Computed values

Formula; Space group; Case; Theory; Remark; Result; measured
SrPbS2O6; Pm; -; DFT-PBE; -; "mean bond length at the Pb site for 9-fold coordination 2.772 Å; mean bond length at the Sr site for 9-fold coordination 2.745 Å"; -
RuWO5; Amm2, No. 38; F_O (next to 2 Ru and 1 W), x_F = 5%; DFT-PBEsol; -; DOS within ~0.4 eV of EF 0.225 states/eV per atom; -
cubic Cs3AlF6; Fm-3m; -; DFT (LDA); doubtful: it includes the strain energy of another functional's geometry; ΔEf -3.39 eV atom⁻¹; -
Ta2SnSe6; C2/m; sheet, 1 layer; DFT (LDA); doubtful: it includes the strain energy of another functional's geometry; ΔEf -0.53 eV atom⁻¹; -
ordered Hf0.5Zr0.5Se2; C2/m, No. 12; 2D sheet, 2 layers thick; DFT (LDA); -; calculated minimum direct band gap 0.211 eV; -
ordered Hf0.5Ti0.5Si; P2_1/m, No. 11; -; DFT-PBE; doubtful: it includes the strain energy of another functional's geometry; ΔEf -0.78 eV atom⁻¹; -
Si3CGe2; I-4m2, No. 119; (100) surface plane, H-capped slab of thickness 7.3 Å; DFT-PBEsol; -; γ (relative to bulk and molecular H2) -0.205 J m-2; -
AlBAs2; R3m, No. 160; (11-20) surface plane, 5.6 Å thin film; DFT-HSE06; doubtful: the step to a band edge, which was taken from another method's bands, may not hold here; electron work function 5.31 eV; -
Hf3VN4; Cmmm, No. 65; C_N (next to 5 Hf and 1 V), substituted fraction x = 1/16; DFT-r2SCAN; doubtful: it includes the strain energy of another functional's geometry; substitutional energy 1.21 eV; -
GeSe2 (germanium diselenide); P-3m1, No. 164; 2D sheet, 4 layers thick; rev-vdW-DF2; -; electron work function 5.77 eV; -
YZrB4; Immm, No. 71; -; SevenNet-0 (machine-learned potential); -; mean atomic volume 11.1 A^3/atom; -
CoWMo2Si8; Immm; -; DFT (LDA); doubtful: it includes the strain energy of another functional's geometry; ΔEf -0.41 eV atom⁻¹; -
C40 niobium disilicide; P6_222, No. 180; substitutional vanadium impurity at the niobium site, x_V = 16.7%; DFT-PBEsol; -; DOS within ~0.4 eV of EF 0.344 states/eV per atom; -
ordered MgS0.5Se0.5; P3m1, No. 156; (11-20) surface plane, 4.1 Å thin film; DFT-PBE; -; "avg. NN distance rNN 2.452 Å; film thickness (nucleus to nucleus) 2.596 Å; shortest interatomic distance 2.340 Å"; -
monoclinic zirconium oxide; -; (010) surface plane, 5.2 Å thin film; DFT-PBEsol; -; VBM depth below vacuum 3.83 eV; -
Li2AgSb; Cmcm, No. 63; -; PET-OMat-S (machine-learned potential); -; bulk elastic modulus 30 GPa; -
Pt3PdSi2; C222; neutral Pt vacancy (site 2 of 3), 24-atom cell, from the pure elements; TPSS; doubtful: it includes the strain energy of another functional's geometry; formation enthalpy 1.97 eV; -
tetrataenite (NiFe); -; (101) surface plane, 6.1 Å thin film; DFT-PBEsol; -; specific surface energy 2.50 J m-2; -
ordered CdSe0.125S0.375Te0.5; P3m1, No. 156; -; DFT-PBEsol; -; ΔEf -0.45 eV atom⁻¹; -
ordered AlAs0.5Sb0.5; P3m1, No. 156; neutral As_i, 36-atom simulation cell, with respect to the elemental phases; DFT-r2SCAN; doubtful: it includes the strain energy of another functional's geometry; formation enthalpy 2.30 eV; -
Sn2Si3C4Ge; Cm; B substituting for C (site 3 of 4), 1 in 12; r²SCAN+D3(BJ)-ATM; -; DOS within ~0.4 eV of EF 0.046 states/eV per atom; -
YIn3Ga3AlN8; Pm, No. 6; -; PET-MAD-S 1.6+D3(BJ) (machine-learned potential); -; mean atomic volume 13.4 A^3/atom; -
B1 yttrium mononitride; -; (001) surface plane, 7.4 Å thin film; HSE06@PBE; -; calculated minimum direct band gap 1.480 eV; bulk YN (Fm-3m): smallest direct gap = 1.45 eV (powder, optical absorption edge)
ScAlO3 (scandium aluminate); R3c, No. 161; -; PBEsol0; -; calculated VBM–CBM gap 7.41 eV; -
Mo3Ni; Pm-3m, No. 221; (111) surface plane, 8.8 Å thin film; DFT-PBE; doubtful: it includes the strain energy of another functional's geometry; specific surface energy 2.58 J m-2; -
ordered W0.5Mo0.5Si2; C2/m, No. 12; (100) surface plane, 12.2 Å thin film; DFT-PBEsol; -; DOS within ~0.2 eV of EF 0.457 states/eV per atom; -
ordered GaSe0.5S0.5; R3m, No. 160; -; r²SCAN+D3(BJ); -; "cell parameter a 3.668 Å; c 47.29 Å"; -
tetragonal lead titanium oxide; P4mm, No. 99; P_O (next to 2 Ti), 4.17% P doping, +2% biaxial strain in the (001) plane; B3LYP; doubtful; calculated maximum gap around the Fermi energy 1.174 eV; -
WGeSi; I4mm; -; MACE-MPA-0 (machine-learned potential); -; lowest optical phonon frequency at Γ (imaginary shown as negative) 151.1 cm^-1; -
GdY2N3; P-3m1, No. 164; (11-20) surface plane, 6.9 Å thin film; DFT-PBEsol; -; EA 1.92 eV; -
CuZnSn; Fmmm, No. 69; (110) surface plane, 9.1 Å thin film; DFT-PBEsol; -; electron work function 4.19 eV; -
FeAlF5; Immm, No. 71; -; PBE+D2; -; largest atomic spin magnetic moment 3.337 Bohr magnetons; -